First-principles data

We ran DFT (PBEsol) on Ti<sub>6</sub>SeO<sub>5</sub> (P-62m, #189) and found that its mean atomic volume is 10.6 Å^3/atom. When rutile SnO<sub>2</sub> (P4<sub>2</sub>/mnm, #136) is calculated with vdW-DF-C09, the mean atomic volume is 12.6 Å^3/atom. Experimentally, it has a volume of 11.97 Å³/atom (diffraction). We ran DFT (PBEsol) on KClF<sub>2</sub> (C2/m, #12) and found that its mean atomic volume is 22.2 Å^3/atom. We ran DFT-LDA on Sr<sub>3</sub>CuAg<sub>2</sub>As<sub>3</sub> (R32, #155) and found that its mean atomic volume is 22.9 Å^3/atom. We ran PET-OMAD-S (machine-learned potential) on Ba<sub>3</sub>MgC<sub>4</sub>N<sub>8</sub> (R-3m, #166) and found that its mean atomic volume is 17.1 Å^3/atom. When Ta<sub>4</sub>FeCo (I422, #97) is calculated with EAM (force field), the mean atomic volume is 15.7 Å^3/atom. When ZrNb (Fd-3m, #227) is calculated with HSE06 hybrid DFT, the mean atomic volume is 20.2 Å^3/atom. We ran DFT (PBEsol) on AuGaO<sub>2</sub> (R-3m, #166) (under 20 GPa) and found that its mean atomic volume is 10.9 Å^3/atom. We ran PET-MAD-S 1.6 (machine-learned potential) on MgCd3TeS3 (Cm) and found that its mean atomic volume is 26.9 Å^3/atom. When GeSn (Pmna) is calculated with DFT-LDA, the mean atomic volume is 27.1 Å^3/atom. We ran DFT (PBEsol) on Au3In (Pmm2) and found that its mean atomic volume is 18.1 Å^3/atom. In experiments on Au3In (Pmmn), the volume is 17.98 Å³/atom (diffraction). We ran DFT (PBEsol) on LuAl<sub>2</sub>Si<sub>2</sub> (P-3m1, #164) (biaxially strained by +0.8% in the (0001) plane) and found that its mean atomic volume is 19.1 Å^3/atom. We ran SevenNet-l3i5 (machine-learned potential) on Cs<sub>2</sub>AgI (P4/mmm, #123) and found that its mean atomic volume is 47.9 Å^3/atom. We ran BLYP on ZnAl<sub>2</sub>SiO<sub>6</sub> (R3, #146) and found that its mean atomic volume is 9.2 Å^3/atom. We ran DFT-LDA on CdAlPSe (R3m, #160) and found that its mean atomic volume is 23.2 Å^3/atom. When Ag<sub>2</sub>CrO<sub>2</sub> (P-3m1, #164) is calculated with PBEsol+U, the mean atomic volume is 12.9 Å^3/atom. When Ta2NbC2 (C2/c) is calculated with r2SCAN meta-GGA, the mean atomic volume is 13.0 Å^3/atom. When PtHgS<sub>2</sub> (P3m1, #156) is calculated with vdW-DF-cx (remark: doubtful: it relaxed to a cell whose proportions differ from the given one's by over 8%), the mean atomic volume is 20.4 Å^3/atom. When TiRuIrGa (F-43m, #216) is calculated with PET-OMAD-S (machine-learned potential), the mean atomic volume is 13.8 Å^3/atom. When HgZnC4N4S4 (I-4) is calculated with DFT (PBEsol), the mean atomic volume is 20.9 Å^3/atom. In the lab, HgZnC4N4S4 (I-4) shows a volume of 19.51 Å³/atom (293 K, diffraction). We ran DFT-LDA on ZrTaC<sub>2</sub> (P-3m1, #164) and found that its mean atomic volume is 11.6 Å^3/atom. We ran DFT-LDA on PbCd3S4 (Cm) and found that its mean atomic volume is 24.7 Å^3/atom. When Ba<sub>2</sub>SeH<sub>2</sub> (I4/mmm, #139) (biaxially strained by -1% in the (100) plane) is calculated with PET-OMat-S+D3(BJ) (machine-learned potential), the mean atomic volume is 23.5 Å^3/atom. When La<sub>2</sub>PtAu (P4/mmm, #123) is calculated with SCAN, the mean atomic volume is 25.1 Å^3/atom.